First-principles data

Compound & Space group & Case & Theory & Remark & Result & lab value \\
\hline
Ti$_2$Zr$_2$Si$_3$GeTe$_4$ & Pm & - & PET-MAD-S 1.6 (machine-learned potential) & doubtful: it relaxed to a cell whose proportions differ from the given one's by over 8% & bulk modulus K 38 GPa & - \\
TiW2Mo3Co7 & R3m & - & PBEsol & - & net magnetization 0.10 μB per atom & - \\
GaTaHfC & P$\bar{3}$m1 & - & PET-MAD-S 1.6 (machine-learned potential) & - & elastic stiffness constant C$_{44}$ 125.2 GPa; Poisson's ratio (Hill) 0.231; longitudinal wave speed c$_L$ in a polycrystal 4.994 km/s; speed of sound (shear waves, polycrystal) 2.954 km/s; Θ$_D$ (elastic) 393.7 K & - \\
Co4PtNi4 & I4/mmm & +1.2% uniaxial strain along [100] & PBEsol+DMFT & - & largest lasting magnetic moment of any d shell in the paramagnetic regime 1.107 Bohr magnetons; largest instantaneous d-shell magnetic moment 1.714 Bohr magnetons; effective mass enhancement 2.571 & - \\
SnSSe & R3m & - & r²SCAN+D3(BJ) & doubtful: it relaxed to a cell whose proportions differ from the given one's by over 8% & atomic volume 23.8 Å³/atom & - \\
TiNBr & R$\bar{3}$m & in the unit cell of ZrNBr & rev-vdW-DF2 & - & elastic stiffness constant C$_{11}$ 76.34 GPa; elastic stiffness constant C$_{12}$ 12.92 GPa; elastic stiffness constant C$_{33}$ 0.59 GPa; elastic stiffness constant C$_{44}$ 4.90 GPa & - \\
C$_2$H$_6$Zn & P2$_1$/c & 3 GPa & LDA & doubtful & hole conductivity effective mass (directional harmonic mean) 1.592 m_0 & - \\
Ga$_4$CdSb$_4$Se & R3m & biaxially strained by +0.8% in the (0001) plane & r2SCAN & - & calculated energy gap 0.33 eV & - \\
SnS$_2$ & - & ultrathin sheet, in-plane ε$_{xx}$ = ε$_{yy}$ = +3% & LDA & - & calculated smallest valence-to-conduction band gap at the same k-point 1.804 eV & - \\
Ag$_2$Au$_5$Fe & I4/mmm & - & HSE06 & - & net magnetization 0.45 μB per atom & - \\
SrBaF$_2$ & R$\bar{3}$m & - & MS-B86bl & - & ΔH$_f$ -2.78 eV atom⁻¹ & - \\
CrMn$_2$SiS$_6$ & R3 & in the unit cell of Mn$_2$CrGeS$_6$ & r2SCAN & - & net magnetization 1.20 μB per atom & - \\
Nb$_2$V$_9$ & C2/m & 6 GPa & PET-MAD-S 1.6 (machine-learned potential) & - & atomic volume 13.8 Å³/atom & - \\
Ni$_4$PtFeMn$_4$ & P4mm & - & HSE06 & - & ΔH$_f$ -0.36 eV atom⁻¹ & - \\
CaTlF$_3$ & Pm$\bar{3}$m & - & PBEsol & doubtful: two programs disagree under PBEsol & ΔH$_f$ -3.01 eV atom⁻¹ & - \\
Hf$_4$Ge$_3$Sn & Cmm2 & - & TASK & - & calculated energy gap 0.00 eV & - \\
LiAlHf2O6 & Pmm2 & - & revTPSS & doubtful: it includes the strain energy of another functional's geometry & ΔH$_f$ -2.86 eV atom⁻¹ & - \\
Ga$_4$ScLuLa$_2$ & P4/mmm & - & r2SCAN & - & ΔH$_f$ -0.64 eV atom⁻¹ & - \\
cubic CdRbCl$_3$ & Pm$\bar{3}$m & - & PBEsol & - & ΔH$_f$ -1.48 eV atom⁻¹ & CdRbCl3 (Pnma): formation enthalpy -856.3 kJ/mol (by solution calorimetry) \\
Pt$_6$Fe$_5$Mn & Cmmm & in the unit cell of MnFe$_5$Ni$_6$ & SevenNet-0 (machine-learned potential) & - & bulk modulus K 735 GPa & - \\
Ruddlesden-Popper SnSr$_2$O$_4$ & I4/mmm & - & revTPSS & - & atomic volume 15.1 Å³/atom & - \\
GeSb2Te4 & - & sheet, +1% uniaxial strain along a shortest lattice vector & PBEsol & - & E$_{strain}$ 0.476 meV/atom; σ$_{2D}$ (uniaxial, tensile positive) 0.866 N/m & - \\
V$_2$WHfSi$_4$ & Pmm2 & - & r2SCAN & without LO-TO splitting & highest Γ-point phonon frequency 428 cm⁻¹ & - \\
C$_4$OS$_5$ & Pc & 2 GPa & r²SCAN+D3(BJ)-ATM+SOC & - & CBM effective mass 1.51 m_0 & - \\